DFT results

Calculations on zinc-blende InAs (F-43m) (+2% uniaxial strain along [001]) with r²SCAN yield a V/N of 28.7 Å³ per atom. Experimentally, unstrained InAs (F-43m) has a volume of 27.79 Å³/atom (diffraction).
Calculations on orthorhombic perovskite sodium magnesium fluoride with PBEsol yield a Debye temperature (elastic) of 552.0 K.
Calculations on MgCdZn2Si2O8 (C2) (ε_biax = -1.5% in the (010) plane, all other strains zero) with WC yield a me* of 0.35 m_e.
Calculations on MnNiTi2O6 (R3) (+3.38% shear strain between [11-20] and [0001]) with HSEsol yield a magnetic moment of 0.30 Bohr magnetons per atom.